tetragonal WSe<sub>3</sub> (P-42<sub>1</sub>m, #113) by r2SCAN -> crystal density 4.456 g cm⁻³, ⟨d<sub>NN</sub>⟩ 2.294 angstrom, a 12.62 angstrom, lattice parameter c 3.936 angstrom, average first-shell bond length around the Se site 2.841 angstrom
trigonal Ta<sub>2</sub>V<sub>3</sub>CN<sub>4</sub> (P3m1, #156) by PBE -> crystal density 9.938 g cm⁻³, ⟨d<sub>NN</sub>⟩ 2.118 angstrom, a 2.862 angstrom, lattice parameter c 13.73 angstrom, average distance from the V site to its 6 nearest neighbors 2.106 angstrom
P2-type NaCoO<sub>2</sub> by PBEsol -> crystal density 5.072 g cm⁻³, ⟨d<sub>NN</sub>⟩ 2.025 angstrom, a 2.886 angstrom, lattice parameter c 10.34 angstrom, minimum Co–neighbor distance d<sub>min</sub> 1.924 angstrom
monoclinic HfGe<sub>3</sub>O<sub>8</sub> (C2/m, #12) by PBEsol -> crystal density 7.088 g cm⁻³, ⟨d<sub>NN</sub>⟩ 1.918 angstrom, a 9.007 angstrom, b lattice parameter 6.002 angstrom, lattice parameter c 4.545 angstrom, angle between the a and c axes of the conventional cell 91.00 deg
tetragonal HfSiSe (P4/nmm, #129) by PBE+D3(BJ) -> crystal density 8.938 g cm⁻³, ⟨d<sub>NN</sub>⟩ 2.664 angstrom, a 3.576 angstrom, lattice parameter c 8.297 angstrom, average distance from the Se site to its 4 nearest neighbors 2.731 angstrom; vs observed: density 8.65 g/cm³ (tetragonal, X-ray density), a = 3.63, c = 8.32 Å
trigonal S (P3<sub>2</sub>21, #154) by PBEsol -> crystal density 2.136 g cm⁻³, ⟨d<sub>NN</sub>⟩ 2.069 angstrom, a 4.436 angstrom, lattice parameter c 4.387 angstrom, average distance from the S site to its 2 nearest neighbors 2.069 angstrom; vs observed: S (Fddd): density 2.05 g/cm³ (298 K, average of listed range)
monoclinic Hf<sub>3</sub>SnO<sub>8</sub> (C2/c, #15) by LDA -> crystal density 10.16 g cm⁻³, ⟨d<sub>NN</sub>⟩ 2.018 angstrom, a 10.07 angstrom, b lattice parameter 9.985 angstrom, lattice parameter c 7.143 angstrom, angle between the a and c axes of the conventional cell 134.6 deg
hexagonal Mn<sub>3</sub>Ni<sub>3</sub>SbP<sub>2</sub> (P-6, #174) by PBE -> crystal density 7.598 g cm⁻³, ⟨d<sub>NN</sub>⟩ 2.352 angstrom, a 6.124 angstrom, lattice parameter c 3.530 angstrom, average distance from the Sb site to its 3 nearest neighbors 2.433 angstrom
B2 FeRh by PBE -> crystal density 9.682 g cm⁻³, ⟨d<sub>NN</sub>⟩ 2.605 angstrom, a 3.008 angstrom, average distance from the Fe site to its 8 nearest neighbors 2.605 angstrom; vs observed: a = 2.987 Å (CsCl, antiferromagnetic phase)
hexagonal CrP (P6<sub>3</sub>/mmc, #194) by PBEsol -> crystal density 4.560 g cm⁻³, ⟨d<sub>NN</sub>⟩ 2.254 angstrom, a 3.904 angstrom, lattice parameter c 4.578 angstrom, minimum Cr–neighbor distance d<sub>min</sub> 2.254 angstrom; vs observed: CrP (Pnma): density 5.49 g/cm³ (X-ray)
monoclinic Pd<sub>2</sub>V<sub>2</sub>GeSi<sub>3</sub> (Pm, #6) by PBE -> crystal density 6.548 g cm⁻³, ⟨d<sub>NN</sub>⟩ 2.439 angstrom, a 5.782 angstrom, b lattice parameter 3.247 angstrom, lattice parameter c 6.372 angstrom, angle between the a and c axes of the conventional cell 91.07 deg
tetragonal YScGa<sub>4</sub>Al<sub>2</sub>N<sub>8</sub> (I-4m2, #119) by PBE -> crystal density 4.765 g cm⁻³, ⟨d<sub>NN</sub>⟩ 1.967 angstrom, a 6.620 angstrom, lattice parameter c 9.204 angstrom, average distance from the Y site to its 4 nearest neighbors 2.175 angstrom
TiSn2 (I4/mcm) by PBEsol -> crystal density 7.348 g cm⁻³, ⟨d<sub>NN</sub>⟩ 2.836 angstrom, a 6.904 angstrom, average distance from the Ti site to its 10 nearest neighbors 2.862 angstrom
rhombohedral Bi by PBE -> crystal density 9.420 g cm⁻³, ⟨d<sub>NN</sub>⟩ 3.108 angstrom, a 4.585 angstrom, lattice parameter c 12.14 angstrom, minimum Bi–neighbor distance d<sub>min</sub> 3.108 angstrom; vs observed: density 9.8 g/cm³ (rhombohedral, 298 K), a = 4.546, c = 11.862 Å (rhombohedral, 298 K, hexagonal axes)
wurtzite AlN (P63mc) by r2SCAN -> crystal density 3.271 g cm⁻³, ⟨d<sub>NN</sub>⟩ 1.888 angstrom, a 3.107 angstrom, lattice parameter c 4.979 angstrom, average distance from the Al site to its 4 nearest neighbors 1.891 angstrom; vs observed: density 3.255 g/cm³, a = 3.11, c = 4.98 Å (wurtzite, 298 K, ultrafine powder, X-ray diffraction)
tetragonal PMnO<sub>3</sub> (P4mm, #99) by rev-vdW-DF2 (remark: not the ground state) -> crystal density 3.829 g cm⁻³, ⟨d<sub>NN</sub>⟩ 1.842 angstrom, a 3.378 angstrom, lattice parameter c 5.090 angstrom, average distance from the P site to its 4 nearest neighbors 1.923 angstrom
orthorhombic YHf<sub>2</sub>Nb (Pmm2, #25) by PBE -> crystal density 9.673 g cm⁻³, ⟨d<sub>NN</sub>⟩ 3.072 angstrom, a 3.181 angstrom, b lattice parameter 5.077 angstrom, lattice parameter c 5.727 angstrom, average distance from the Y site to its 12 nearest neighbors 3.226 angstrom
orthorhombic HfZrO<sub>3</sub>S (Pmm2, #25) by PBEsol -> crystal density 6.540 g cm⁻³, ⟨d<sub>NN</sub>⟩ 2.093 angstrom, a 3.427 angstrom, b lattice parameter 3.887 angstrom, lattice parameter c 6.667 angstrom, average distance from the S site to its 2 nearest neighbors 2.435 angstrom
Ga2Se3 (P6122) by PBEsol -> crystal density 5.080 g cm⁻³, ⟨d<sub>NN</sub>⟩ 2.390 angstrom, a 6.671 angstrom, lattice parameter c 19.15 angstrom, average first-shell bond length around the Ga site 2.536 angstrom
AuNiCd2Pb2 (F222) by PBE -> crystal density 11.06 g cm⁻³, ⟨d<sub>NN</sub>⟩ 2.877 angstrom, a 5.444 angstrom, b lattice parameter 9.918 angstrom, lattice parameter c 9.955 angstrom, average distance from the Ni site to its 10 nearest neighbors 2.908 angstrom
hexagonal WPtGe (P-62m, #189) by PBE -> crystal density 15.91 g cm⁻³, ⟨d<sub>NN</sub>⟩ 2.490 angstrom, a 6.356 angstrom, lattice parameter c 4.042 angstrom, average distance from the Pt site to its 12 nearest neighbors 2.812 angstrom
tetragonal CaCoCO<sub>2</sub> (P4/mmm, #123) by PBE -> crystal density 4.269 g cm⁻³, ⟨d<sub>NN</sub>⟩ 2.027 angstrom, a 3.992 angstrom, lattice parameter c 3.491 angstrom, average distance from the Ca site to its 12 nearest neighbors 2.709 angstrom
triclinic Cs<sub>2</sub>SiTe<sub>4</sub> (P-1, #2) by PBEsol -> crystal density 4.526 g cm⁻³, ⟨d<sub>NN</sub>⟩ 2.867 angstrom, a 8.033 angstrom, b lattice parameter 9.053 angstrom, lattice parameter c 10.23 angstrom, average first-shell bond length around the Te site 2.591 angstrom
rhombohedral LiVSe<sub>2</sub> (R-3m, #166) by PBEsol -> crystal density 5.029 g cm⁻³, ⟨d<sub>NN</sub>⟩ 2.579 angstrom, a 3.637 angstrom, lattice parameter c 18.66 angstrom, average distance from the Li site to its 6 nearest neighbors 2.685 angstrom
TaNBr (Cmmm) by PBE -> crystal density 8.701 g cm⁻³, ⟨d<sub>NN</sub>⟩ 2.248 angstrom, a 6.763 angstrom, b lattice parameter 9.748 angstrom, lattice parameter c 3.183 angstrom, average first-shell bond length around the Ta site 2.069 angstrom
tetragonal Pt<sub>2</sub>NCl (P4<sub>2</sub>, #77) by PBE -> crystal density 8.691 g cm⁻³, ⟨d<sub>NN</sub>⟩ 2.012 angstrom, a 7.511 angstrom, lattice parameter c 5.956 angstrom, average first-shell bond length around the Pt site 1.916 angstrom
Zn4SSeTe2 (No. 10) by PBE -> crystal density 6.222 g cm⁻³, ⟨d<sub>NN</sub>⟩ 2.694 angstrom, a 6.676 angstrom, b lattice parameter 3.850 angstrom, lattice parameter c 6.882 angstrom, angle between the a and c axes of the conventional cell 108.7 deg
orthorhombic In<sub>4</sub>AlBAs<sub>6</sub> (C222, #21) by PBE -> crystal density 5.181 g cm⁻³, ⟨d<sub>NN</sub>⟩ 2.437 angstrom, a 5.838 angstrom, b lattice parameter 17.78 angstrom, lattice parameter c 5.845 angstrom, average distance from the B site to its 4 nearest neighbors 2.181 angstrom
tetragonal Li<sub>2</sub>PtH<sub>4</sub> (I4/mmm, #139) by PBEsol -> crystal density 5.549 g cm⁻³, ⟨d<sub>NN</sub>⟩ 1.805 angstrom, a 4.729 angstrom, lattice parameter c 5.702 angstrom, average distance from the Pt site to its 4 nearest neighbors 1.648 angstrom
orthorhombic ordered Cd<sub>0.5</sub>Hg<sub>0.5</sub>Se (Pmn2<sub>1</sub>, #31) by PBE -> crystal density 6.469 g cm⁻³, ⟨d<sub>NN</sub>⟩ 2.691 angstrom, a 4.410 angstrom, b lattice parameter 8.809 angstrom, lattice parameter c 6.223 angstrom, average distance from the Se site to its 4 nearest neighbors 2.698 angstrom
B1 InP by PBEsol -> crystal density 5.954 g cm⁻³, ⟨d<sub>NN</sub>⟩ 2.729 angstrom, a 5.459 angstrom, average distance from the P site to its 6 nearest neighbors 2.729 angstrom; vs observed: InP (F-43m): density 4.79 g/cm³ (theoretical density)
tetragonal ScY<sub>2</sub>AlN<sub>4</sub> (P4mm, #99) by PBE -> crystal density 4.974 g cm⁻³, ⟨d<sub>NN</sub>⟩ 2.132 angstrom, a 3.342 angstrom, lattice parameter c 9.136 angstrom, average distance from the Y site to its 6 nearest neighbors 2.394 angstrom